Simulation summary

* VTi3Si4 in Pmmm, -0.5% biaxial strain in the (001) plane: PBEsol unit-cell edge length a 3.482 Å, unit-cell edge length b 4.163 Å, lattice constant c 7.554 Å, calculated density 4.653 g/cc, ⟨dNN⟩ 2.556 Å, shortest center-to-vertex distance in the V coordination polyhedron 2.539 Å
* AlTiNbO6 in P42nm, +3% uniaxial strain along [110]: MACE-MPA-0 (machine-learned potential) elastic strain energy 9.791 meV/atom, uniaxial stress (tension positive) 9.530 GPa
* Mn3GaN in Pm-3m, -0.8% biaxial strain in the (001) plane: PBEsol calculated density 8.073 g/cc, ⟨dNN⟩ 2.006 Å, shortest center-to-vertex distance in the N coordination polyhedron 1.848 Å, largest N–ligand distance in the first coordination shell 1.871 Å, perpendicular strain ε⊥ along the (001) normal 0.427 %
* Zn3Bi2S2Cl8 in C2/m: PBE+D3 compression modulus 33 GPa
* Pb2HfTiO6 in Pmm2, -0.8% biaxial strain in the (001) plane: PBE+U theoretical lowest direct band-gap energy E_dir 2.780 eV
* Ta2NbPS10 in Pmm2: PBEsol calculated density 4.457 g/cc, ⟨dNN⟩ 2.283 Å, unit-cell edge length a 4.525 Å, unit-cell edge length b 8.609 Å, lattice constant c 7.712 Å, mean first-shell distance at the S site 2.355 Å
* WSnS4 in P3m1: LDA (remark: doubtful: it includes the strain energy of another functional's geometry) formation enthalpy -0.5 eV/atom
* WMo3C4 in P63/mmc, +1.2% biaxial strain in the (0001) plane: PET-OMAD-S (machine-learned potential) mean atomic volume 10 Å3/atom
* SiO2 in C2: PBE formation enthalpy -2.7 eV/atom; vs observed: SiO2 (phase not stated): formation enthalpy = -910.9 kJ/mol (298.15 K, solid)
* Li2HSeCl in Imma: PBE compression modulus 13 GPa
* CoCuSi2 in Pmn21: PET-OMat-S (machine-learned potential) (remark: doubtful: it relaxed to a cell whose proportions differ from the given one's by over 8%; without LO-TO splitting) highest-frequency Γ mode without LO–TO splitting 398 cm⁻¹
* D03 Fe3Ga: PET-OMat-S (machine-learned potential) (remark: without LO-TO splitting) highest-frequency Γ mode without LO–TO splitting 267 cm⁻¹
* BaMnSb2 in I4/mmm, at 1.5 GPa: PBE maximum spin magnetic moment on a single atom 3.720 μ_B; vs observed: BaMnSb2 (I4/mmm): ordered moment = 3.95 μB (for Mn, at 4 K, by neutron diffraction, on a single crystal)
* LiCrNbO4 in P4322: optB88-vdW electronic density of states near the Fermi level (within about 0.4 eV) 0.318 states/eV per atom, spin polarization near the Fermi level 18.38 %, maximum spin magnetic moment on a single atom 2.975 μ_B
* NiAs-type MoN in P63/mmc, +1% uniaxial strain along [11-20]: MACE-MPA-0 (machine-learned potential) mean atomic volume 10 Å3/atom; vs observed: unstrained MoN (P63mc): volume = 10.01 Å³/atom (diffraction)
* CrFeNi2P2 in P-62m: PET-OMat-S (machine-learned potential) lowest ω_opt(Γ) (< 0 if imaginary) 75.83 cm⁻¹
* BaZnOSe in Pm, +3% biaxial strain in the (001) plane, other dimensions held: PW91 (remark: doubtful) directionally averaged hole effective mass (harmonic mean) 0.756 m0
* A-type La2O3, +2% biaxial strain in the (0001) plane: PW91 elastic strain energy 9.056 meV/atom, mean biaxial stress (tension positive) 4.158 GPa
* rock-salt AgCl in Fm-3m, started as P21/m: PBEsol mean atomic volume 20 Å3/atom; vs observed: volume = 21.33 Å³/atom (diffraction)
* K2Sn2AsSb in P3m1, +2% uniaxial strain along [1-100]: PBE mean strain normal to the load axis -0.543 %
* GaAlNP in Pmm2, -1% biaxial strain in the (001) plane: PBEsol unit-cell edge length a 3.453 Å, unit-cell edge length b 3.495 Å, lattice constant c 4.951 Å, calculated density 3.938 g/cc, ⟨dNN⟩ 2.056 Å, shortest center-to-vertex distance in the Ga coordination polyhedron 2.052 Å
* SnO2 in P42/nmc: PBEsol directionally averaged hole effective mass (harmonic mean) 1.060 m0
* HfTiO4 in I-4m2, +1.5% shear strain between [110] and [001]: PBE (remark: doubtful: the cells may differ in a second way, such as a distortion that only some of them made, so their differences needn't come from the stated change; without LO-TO splitting) highest-frequency Γ mode without LO–TO splitting 667 cm⁻¹
* MoWS4, sheet, +4.5% uniaxial strain in its plane, at right angles to a shortest lattice vector, other dimensions held: PBE directionally averaged hole effective mass (harmonic mean) 1.857 m0, elastic strain energy 22.50 meV/atom, σ2D (uniaxial, tensile positive) 5.362 N/m